Calculated properties

inverse perovskite Sc3InC was studied in RPBE, where its longitudinal wave velocity of the polycrystalline aggregate equals 6.647 km s⁻¹, its transverse sound velocity v_t of the polycrystalline aggregate equals 4.207 km s⁻¹ and its elastic-constant Debye temperature T_D equals 512.3 K.

When Pd (Fm-3m) is measured, the volume is 14.71 Å³/atom (diffraction). Within r²SCAN, Pd (Fm-3m) is found to have a volume per atom of 15.0 Å³ per atom.

Within revPBE, Pd3Ni4 (R3m) (non-spin-polarized) (remark: doubtful) is found to have an electronic DOS in a window of about ±0.4 eV centered on the Fermi energy of 1.929 states/eV per atom.

Measurements on unstrained CaO (Fm-3m) find a volume of 13.92 Å³/atom (298 K, diffraction). Within PBEsol+D4, rock-salt CaO (Fm-3m) (under biaxial strain of +3% in the (001) plane) is found to have a volume per atom of 14.0 Å³ per atom.

In experiments on unstrained MnO2 (rutile, P42/mnm), the ordered moment is 2.34 μB (for Mn, neutron scattering). Within LDA+U, MnO2 (Fd-3m) (under biaxial strain of -2.25% in the (001) plane) is found to have a maximum local spin moment of 2.765 μ_B.

Within PBEsol, Fe5Co3 (Cmmm) (remark: doubtful: it includes the strain energy of another functional's geometry) is found to have a formation energy of 0.00 eV atom⁻¹.

Within GW (G0W0 from PBE), GeC3 (P-4m2) is found to have a calculated band gap E_g of 2.14 eV.

Zn2STe (P-4m2) (under biaxial strain of -1.5% in the (110) plane) was studied in rev-vdW-DF2, where its volume per atom equals 24.3 Å³ per atom.

Within PBE, SnCdSSe (R3m) is found to have a formation energy of -0.44 eV atom⁻¹.

ScGaO3 (Cm) (in the InGaO3 lattice) was studied in HSEsol, where its calculated min. direct gap equals 4.405 eV.

Li4SrSe2F2 (P4/mmm) was studied in PET-MAD-S 1.6+D3(BJ) (machine-learned potential), where its formation energy equals -2.11 eV atom⁻¹.

HfZrO4 (Pc) (-1.5% biaxial strain in the (001) plane) was studied in r²SCAN, where its longest center-to-vertex distance in the O coordination polyhedron equals 2.248 Å and its strain along the (001) plane normal equals 0.971 %.

LiMn2O3 (C2/c) (biaxially strained by +3% in the (100) plane, cell otherwise fixed) was studied in PBEsol (remark: not the ground state), where its maximum local spin moment equals 3.671 μ_B and its average in-plane stress (tensile positive) equals 7.777 GPa.

Within PBEsol, BaCaW2S6 (P4/mmm) is found to have a calculated density of 5.859 g/cm^3, a mean nearest-neighbour distance of 2.526 Å, a unit-cell edge length a of 4.720 Å, a c of 9.383 Å and a mean distance d_avg of the 12 nearest atoms from the Ba site of 3.390 Å.

Within PBEsol, NiCuSn2 (P-6m2) is found to have an electronic DOS in a window of about ±0.2 eV centered on the Fermi energy of 0.374 states/eV per atom.

Y3Sc2InP6 (P3m1) was studied in PBEsol, where its bulk elastic modulus equals 94 GPa.

HgBiO2 (C2/m) was studied in PBE+D3(BJ), where its energy per atom referenced to the P63/mmc structure equals -163.6 meV atom⁻¹.

AgIn (P-6m2) (biaxially strained by +4.5% in the (0001) plane, cell otherwise fixed) was studied in PBEsol (remark: without LO-TO splitting), where its highest phonon wavenumber at q = 0 (without LO–TO splitting) equals 131 cm⁻¹.

Measurements on AlTaO4 (alumotantite, Pbcn) find a density of 7.47 g/cm³. Within PBE, AlTaO4 (I4_1md) is found to have a calculated density of 7.098 g/cm^3, a mean nearest-neighbour distance of 1.919 Å, a unit-cell edge length a of 6.534 Å, a c of 5.960 Å and a minimum nearest-neighbour distance for Al of 1.901 Å.

Pb3HfTi2O9 (Pmm2) was studied in r²SCAN (remark: doubtful), where its average electron effective mass equals 1.24 mₑ.

Measurements on CdS (F-43m) find a highest zone-centre phonon of 246 cm⁻¹ (film, 4.1 nm, 100 K, in situ resonant Raman). Within LDA, wurtzite CdS (remark: without LO-TO splitting) is found to have a highest phonon wavenumber at q = 0 (without LO–TO splitting) of 307 cm⁻¹.

A free-standing 2D crystal of Pb3GeSSe2Te (uniaxial strain ε_xx = -0.75%, x ∥ shortest lattice vector) was studied in PBE, where its unit-cell edge length a equals 4.302 Å, its unit-cell parameter b equals 8.745 Å, its mean nearest-neighbour distance equals 2.755 Å, its thickness between the outermost atoms equals 3.158 Å, its minimum first-shell coordination distance d_min of Pb equals 2.800 Å and its resulting in-plane strain in the transverse direction equals 0.473 %.

Cd2Pb (P6_3/mmc) (at 6 gigapascals) was studied in PBEsol, where its calculated band gap E_g equals 0.00 eV.

RuCoSn8 (I-4c2) was studied in SevenNet-0 (machine-learned potential), where its bulk elastic modulus equals 65 GPa.

bixbyite Y2O3 (biaxially strained by +2.4% in the (001) plane, cell otherwise fixed) was studied in r²SCAN (remark: doubtful), where its energy difference ΔE with respect to the unstrained lattice equals 16.33 meV atom⁻¹.

Within RPBE, AuCrS2 (P-3m1) (remark: doubtful: it includes the strain energy of another functional's geometry) is found to have a formation energy of -0.17 eV atom⁻¹.

Within r²SCAN, Li2LaCd (Fm-3m) is found to have a volume per atom of 23.3 Å³ per atom.

Within PBEsol, a sheet of SnSe (+2% biaxial strain in its plane) is found to have a hole effective mass (harmonic mean over directions) of 0.213 mₑ.

Within WC, La2TiRuO6 (P4/mmm) is found to have a volume per atom of 12.1 Å³ per atom.

NbW2CN2 (P3m1) (at 2 gigapascals) was studied in r²SCAN, where its volume per atom equals 12.5 Å³ per atom.

Within PET-OMat-S (machine-learned potential), YIn7N8 (P4/mmm) is found to have a formation energy of 0.00 eV atom⁻¹.

Experimentally, unstrained Fe0.5Ni0.5 (alloy, Fm-3m) has an ordered moment of 2.54 μB (single crystal, for Fe, 300 K, disordered, neutron scattering). NiFe (P4/nmm) (+1% biaxial strain in the (110) plane) was studied in vdW-DF, where its electronic DOS in a window of about ±0.2 eV centered on the Fermi energy equals 0.879 states/eV per atom, its mean Fermi speed equals 3.113 10⁵ m/s, its spin polarisation near the Fermi level equals -50.34 % and its maximum local spin moment equals 2.584 μ_B.